At the revTPSS level, Ti2Rh (I4/mmm) (+3% uniaxial strain along [001]) shows a calculated band-gap energy of 0.0 eV. In the lab, unstrained Ti2Rh (phase not stated) shows a band gap of 0 eV (a metal, no gap).

At the rVV10 level, COSe (R3m) shows a calculated band-gap energy of 3.6 eV.

At the PBEsol level, MgCrCo2B4 (Pmmm) shows a calculated band-gap energy of 0.0 eV.

At the DD-r2SCANH level, LiLuS2 (R-3m) shows a calculated band-gap energy of 3.5 eV.

According to r2SCAN, Cs2MnBr4 (I4/mmm) (remark: not the ground state) has a calculated band-gap energy of 2.4 eV.

According to HSE06, Cu2BiMnSe4 (I-42m) (on the lattice of Cu2InMnSe4) has a calculated band-gap energy of 0.0 eV.

According to DSH, elpasolite Cs2NaYbF6 (remark: 4f levels left out) has a calculated band-gap energy of 12.7 eV.

At the HSE06 level, GeSe (P63/mmc) (+2.4% biaxial strain in the (10-10) plane) shows a calculated band-gap energy of 0.0 eV. Experiment gives unstrained GeSe (orthorhombic, Pnma) a band gap of 1.1 eV (indirect).

At the rev-vdW-DF2 level, Zr2TiS4Se2 (P3m1) (+3% uniaxial strain along [11-20]) (remark: doubtful: the gap is so narrow that the bands may be crossed or inverted) shows a calculated band-gap energy of 0.0 eV.

At the TM level, ZnTiGa2 (P4/mmm) (on the lattice of MgTiGa2) shows a calculated band-gap energy of 0.0 eV.

At the PBEsol level, Y4CGa2 (I4/mmm) shows a calculated band-gap energy of 0.0 eV.

At the HSE06 level, Mn3P (I-4) (-1.6% uniaxial strain along [001]) shows a calculated band-gap energy of 0.0 eV. Experiment gives unstrained Mn3P (I-4) a band gap of 0 eV (a metal, no gap).

According to HSE06, W2Se3I2Br2 (P1) has a calculated band-gap energy of 0.0 eV.

According to HSEsol, Lu2S3 (Pnma) has a calculated band-gap energy of 1.4 eV. Measurements on Lu2S3 (R-3c) find a band gap of 3.44 eV (295 K, optical absorption edge).

According to r2SCAN, MnNi5Ga6 (Immm) (+1% biaxial strain in the (001) plane) (remark: not the ground state; doubtful: it relaxed to a cell whose proportions differ from the given one's by over 8%) has a calculated band-gap energy of 0.0 eV.

According to PBEsol, BaMg6Ag2Au2 (Amm2) has a calculated band-gap energy of 0.0 eV.

According to HSE06, Cd4Pd2GaAl (P-6m2) (-1.2% biaxial strain in the (0001) plane) has a calculated band-gap energy of 0.0 eV.

At the HISS level, Na2ThSb2 (P-3m1) (+0.75% shear strain between [1-100] and [11-20]) shows a calculated band-gap energy of 1.3 eV.

According to GW (G0W0@r2SCAN), K4CdCl6 (R-3c) (-3% biaxial strain in the (0001) plane) has a calculated band-gap energy of 6.9 eV.

According to HSE06, NiCo2Cu2Al (Imm2) has a calculated band-gap energy of 0.0 eV.

At the GW (G0W0@PBE) level, LiAlTe2 (I-42d) (on the lattice of LiGaTe2) shows a calculated band-gap energy of 3.2 eV.

At the HSE06 level, Sr3SnTe4 (Pmm2) (+1% uniaxial strain along [001]) shows a calculated band-gap energy of 1.3 eV.

At the HSE06 level, zeta-CoZn13 shows a calculated band-gap energy of 0.0 eV.

At the r2SCAN level, ZnNbVO6 (Cm) (+2% uniaxial strain along [100], other dimensions held) shows a calculated band-gap energy of 2.5 eV.